Formula  Space group  Case  Theory  Remark  Result  experiment
C3NbV2  #164  -  DFT-LDA  -  density of states at the Fermi level 0.505 states/eV per atom  -
wurtzite magnesium monoxide  #186  +2.25% biaxial strain in (0001), no Poisson relaxation  DFT (PBE)  -  lowest optical phonon at the zone centre (negative if imaginary) 194.8 cm⁻¹; mean electronic relative permittivity 3.025; long-wavelength refractive index (mean over directions) 1.739; birefringence (extraordinary less ordinary index) 0.029  unstrained MgO (Fm-3m): refractive index 1.74 (mean index); unstrained MgO (cubic, Fm-3m): electronic permittivity 2.964
Mg3SSeTe  #156  under uniaxial strain of +1% in the [11-20] direction  DFT (PBE)  -  mean transverse strain -0.326 %  -
CaPd2As2  I4/mmm  -  DFT-LDA  -  volume 18 Å³/atom  -
Al2LuO6Y  #164  -  r2SCAN meta-GGA  -  hole mass (harmonic mean over directions) 1.206 m_e  -
Sc2InGaO6  Cm  -  DFT-LDA  doubtful  hole mass (harmonic mean over directions) 1.349 m_e  -
Al4S2SeTe  #156  uniaxial [1-100] strain of +1.5%, laterally clamped  HSE06+D3(BJ)  -  calculated smallest direct gap 1.828 eV  -
Al2In3P4Sb  #8  -  DFT (PBE)  -  electron effective mass 0.10 m_e  -
Ge3Si5  #38  under uniaxial strain of -1.6% in the [010] direction  DFT (PBEsol)  -  calculated smallest direct gap 0.382 eV  -
willemite-II trisilicon tetranitride  -  P = 20 GPa  GFN1-xTB (tight binding)  -  calculated smallest direct gap 5.142 eV  Si3N4 (c (cubic), Fd-3m) at ambient pressure: band gap 4.8 eV
GaN4Sc2Y  #119  -  PET-OMat-S (machine-learned potential)  -  formation energy -1.3 eV/atom  -
Sn2V  #181  -  DFT (PBEsol)  -  magnetic moment 0.1 μB/atom  -
Mg3Cd5  P3m1  +1.5% uniaxial strain along [1-100]  DFT (PBEsol)  -  lattice constant a 3.177 Å; lattice constant c 19.55 Å; density 6.224 g/cm³; mean distance to the nearest neighbour 3.025 Å; shortest distance from Cd to its first shell of neighbours 3.019 Å; longest distance from Cd to its first shell of neighbours 3.177 Å  -
zinc-blende boron monophosphide  -  -  GW (G0W0 from PBEsol)  -  calculated smallest direct gap 4.269 eV  BP (F-43m): smallest direct gap 4.25 eV (film, photo- and electroreflectance)
Al2CoCu  #123  P = 10 GPa  DFT (PBE)  -  density of states within about 0.2 eV of the Fermi level 0.448 states/eV per atom  -
GaIn3Te4  #156  -  MACE-MPA-0+D3(BJ) (machine-learned potential)  -  volume 34 Å³/atom  -
Y2HfGeO7  Cm  -  DFT (PBE)  doubtful  hole mass (harmonic mean over directions) 5.391 m_e  -
CdS6Sn5  #6  under biaxial strain of +1.5% in the (010) plane  DFT-LDA  -  hole mass (harmonic mean over directions) 0.384 m_e  -
boron nitride  -  2D slab, uniaxially strained by +1.2% along a shortest lattice vector  PET-MAD-S 1.6 (machine-learned potential)  -  energy relative to the unstrained cell 3.036 meV/atom; uniaxial stress, positive in tension 2.910 N/m  -
ClI2PbTl  #123  -  DFT (PBEsol)  -  volume 42 Å³/atom  -
As7Ga6In  #160  -  PET-MAD-S 1.6+D3(BJ) (machine-learned potential)  -  shear modulus (Hill average) 38.04 GPa; Young's modulus (Hill average) 95.10 GPa; elastic constant C11 119.8 GPa; elastic constant C12 37.83 GPa; elastic constant C13 30.30 GPa; elastic constant C33 134.2 GPa  -
Cl6CsKSn  #129  -  DFT (PBEsol)  doubtful  hole mass (harmonic mean over directions) 1.620 m_e  -
AsCrNi  #189  uniaxial [11-20] strain of +1.5%, laterally clamped  DFT-LDA  -  density of states within about 0.2 eV of the Fermi level 0.964 states/eV per atom; spin polarisation near the Fermi level -15.23 %; largest spin moment on one atom 1.339 μB; energy relative to the unstrained cell 2.488 meV/atom; uniaxial stress, positive in tension 4.328 GPa  unstrained AsCrNi (P-62m): ordered moment 1.25 μB (powder, for Cr, neutron diffraction)
CoIrNiSi6  #107  -  DFT (PBE)  -  formation energy -0.5 eV/atom  -
CoNiSiSn  #99  -  DFT (PBEsol)  -  mean Fermi velocity 3.470 10⁵ m/s  -
CdI2-type iron diiodide  -  under uniaxial strain of +2% in the [11-20] direction  LDA (VWN)  -  magnetic moment 0.0 μB/atom  -
CdCuO4Sn2  #6  -  DFT-LDA  -  formation energy -1.2 eV/atom  -
CeO2  I41/amd  -  PET-OMat-S (machine-learned potential)  -  shear modulus (Hill average) 21.87 GPa; Young's modulus (Hill average) 61.80 GPa; energy relative to the fluorite structure 124.8 meV/atom  CeO2 (Fm-3m): Young's modulus 200 GPa (ceramic, 297 K); CeO2 (cubic fluorite, Fm-3m): shear modulus 82.7 GPa (ceramic, ultrasonic shear sound speed and XRD density)
AlN5Sc4  #166  -  DFT (PBE)  doubtful: it includes the strain energy of another functional's geometry  formation energy -1.7 eV/atom  -
RuIrCo  P3m1  -  revPBE  -  density of states within about 0.4 eV of the Fermi level 1.200 states/eV per atom; largest spin moment on one atom 1.361 μB  -
LiTl2InF6  Fm-3m  +1% uniaxial strain along [001]  vdW-DF2  -  volume 16 Å³/atom  -
C3Hf3Mo2N3W  #157  under biaxial strain of +1% in the (0001) plane  DFT (PBEsol)  -  lattice constant a 5.196 Å; lattice constant c 5.719 Å; density 12.29 g/cm³; mean distance to the nearest neighbour 2.207 Å; shortest distance from W to its first shell of neighbours 2.162 Å; longest distance from W to its first shell of neighbours 2.190 Å  -